First-principles data

Ir2TaTi (Pm) by SG4 => V/N 15.4 A^3/atom
Al4CoPt2 (R-3m), +2.4% biaxial strain parallel to (0001) by HSE => theoretical bandgap 0.00 eV
AlGa3Sr (I4mm) by OFR2 => theoretical bandgap 0.00 eV
CaScTeSe (R3m) by r2SCAN-L => electronic density of states near the Fermi level (within about 0.2 eV) 0.576 states/eV per atom, average v_F 3.808 10⁵ m/s
CaCl6Zr (Fm-3m) by HSE => formation energy per atom -2.15 eV/atom
NiRhScZn (F-43m) by HSEsol => minimum optical phonon frequency ω_min at the Γ point (imaginary modes negative) 173.2 cm^-1
Hg3PbS3Te (Pmn21) by PET-OMat-S+D3(BJ) (machine-learned potential) (remark: without LO-TO splitting) => maximum zone-center phonon frequency (no LO-TO splitting) 282 cm^-1
RuCoAl (Cmcm), -1.6% biaxial strain in the (001) plane by HSE => electronic density of states near the Fermi level (within about 0.2 eV) 0.308 states/eV per atom, DOS spin polarization near E_F -17.92 %, highest spin moment of any atom 2.272 μB, ΔE vs. the undeformed cell 8.386 meV per atom, avg. in-plane stress (+ = tension) -6.564 GPa
Ag2Cu (I4/mmm) by HSE12s => V/N 16.0 A^3/atom
NbRh (P4/mmm), under +3.6% shear between [100] and [001] by r²SCAN => ⟨d_NN⟩ 2.752 angstrom, distance from rhodium to the closest atom in its first coordination shell 2.752 angstrom, largest Rh–ligand distance in the first coordination shell 2.850 angstrom
Mg3BeSTe3 (R3m) by PET-OMat-S (machine-learned potential) => elastic constant C44 15.29 GPa, VRH Poisson's ratio 0.324, v_L (polycrystal) 4.226 km/s, transverse elastic wave velocity in the polycrystal 2.155 km/s, Debye temperature from elastic constants 235.9 K
chalcopyrite AgAlS2, -1% uniaxial deformation along [001] by GGA-PBEsol => minimum optical phonon frequency ω_min at the Γ point (imaginary modes negative) 33.84 cm^-1, direction-averaged optical dielectric constant 6.146, long-wavelength refractive index n_∞ averaged over polarisation directions 2.479, double refraction (n_e − n_o) -0.081; vs experiment: unstrained AgAlS2 (chalcopyrite, I-42d): refractive index 2.3
CaPtSiGe2 (I4mm) by MS0 (remark: doubtful: it includes the strain energy of another functional's geometry) => formation energy per atom -0.59 eV/atom
AgZn3 (P-6m2), fixed Au3Ag cell by GGA-PBEsol (remark: doubtful) => electronic density of states near the Fermi level (within about 0.2 eV) 0.330 states/eV per atom, average v_F 9.540 10⁵ m/s
Pb3SSe2SnTe (Pmm2), +2% uniaxial deformation along [100] by r²SCAN => ΔE vs. the undeformed cell 2.303 meV per atom, uniaxial stress (tension positive) 1.094 GPa
CaMg3Se4 (Cm), -1.2% uniaxial deformation along [010] by r2SCAN+D3(BJ) => V/N 27.8 A^3/atom
ordered Ga0.5Al0.5P (R3m) by SevenNet-l3i5 (machine-learned potential) => V/N 20.8 A^3/atom
MoNb5 (Cmmm) by r²SCAN => V/N 17.6 A^3/atom
ordered Ga0.25Sc0.75N (R-3m) by GGA-PBEsol => formation energy per atom -1.61 eV/atom
YNiHgSi2 (I-4m2) by HSE => electronic density of states near the Fermi level (within about 0.2 eV) 0.190 states/eV per atom, G_VRH 57.28 GPa, VRH Young's modulus 147.8 GPa, elastic constant C11 177.4 GPa, elastic constant C12 77.48 GPa, elastic constant C13 84.97 GPa
O4S4SiSn6 (F-43m) by r2SCAN+rVV10 => mass density 5.021 g cm⁻³, ⟨d_NN⟩ 2.212 angstrom, length of lattice vector a 10.72 angstrom, average distance between each O atom and its closest neighbour 1.665 angstrom, average distance between each S atom and its closest neighbour 2.486 angstrom
GaN6Sc5 (P2/m) by BLYP => electron effective mass m* 0.25 mₑ
Tl3SeCl (C2/m) by GGA-PBEsol (remark: doubtful: it includes the strain energy of another functional's geometry) => formation energy per atom -0.50 eV/atom
AlGa4InSb6 (P3m1), -4.5% uniaxial deformation along [11-20] by r²SCAN => length of lattice vector a 4.392 angstrom, unit-cell parameter c 21.71 angstrom, mass density 5.442 g cm⁻³, ⟨d_NN⟩ 2.650 angstrom, distance from antimony to the closest atom in its first coordination shell 2.639 angstrom, largest Sb–ligand distance in the first coordination shell 2.817 angstrom
O3PbTi (P21/m) by r²SCAN (remark: without LO-TO splitting) => maximum zone-center phonon frequency (no LO-TO splitting) 803 cm^-1; vs experiment: O3PbTi (tetragonal perovskite, P4mm): highest zone-centre phonon 626.8 cm⁻¹ (ceramic, 300 K, unpolarised Raman)
B1 NZr, under uniaxial strain of +3% in the [111] direction, other dimensions fixed by PET-OMAD-S (machine-learned potential) => ΔE vs. the undeformed cell 11.37 meV per atom, uniaxial stress (tension positive) 10.40 GPa
Te2Zr (R-3m) by r2SCAN+D3(BJ) (remark: without LO-TO splitting) => maximum zone-center phonon frequency (no LO-TO splitting) 225 cm^-1
ZrVC (Cmmm), on the lattice of TiVC by r²SCAN => theoretical bandgap 0.00 eV
Ge2Ni (I4/mcm) by r2SCAN+rVV10 => V/N 14.3 A^3/atom
ZnPdPtSi2 (C2) by HSE => electronic density of states near the Fermi level (within about 0.4 eV) 0.252 states/eV per atom, highest zone-center phonon frequency of the computed cell 413.5 cm^-1, alloy formation enthalpy from the C2/m parent compounds ZnPt2Si2 and ZnPd2Si2 -5.724 meV per atom
Al4IrPt4Rh (C2/m) by MACE-MPA-0 (machine-learned potential) => bulk modulus B_0 177 GPa
Ca2CdSeO6 (R-3) by SCAN+rVV10 => electron effective mass m* 0.48 mₑ